Simulation summary

We ran r2SCAN+rVV10 on tetragonal GeO2(110) covered by NiGe(101) (remark: this method failed a lab check: work of separation) and found that its work of separation is 1.40 J/m².

When LiCoO2(10-14) covered by LiF(100) is calculated with r2SCAN+rVV10, the work of separation is 1.58 J/m², the shortest distance across is 1.96 Å and the interface dipole is -0.870 eV.

We ran r2SCAN+rVV10 on Fm-3m YB12(100) on Fm-3m MgS(100) and found that its shortest distance across is 2.02 Å and its interface dipole is 1.37 eV.

We ran r2SCAN on SiO2 (silica) (Pn-3m, No. 224) and found that its theoretical least direct gap is 6.32 eV. In experiments on SiO2 (P42/mnm), the optical gap is 8.75 eV (single crystal, 290 K, optical absorption threshold).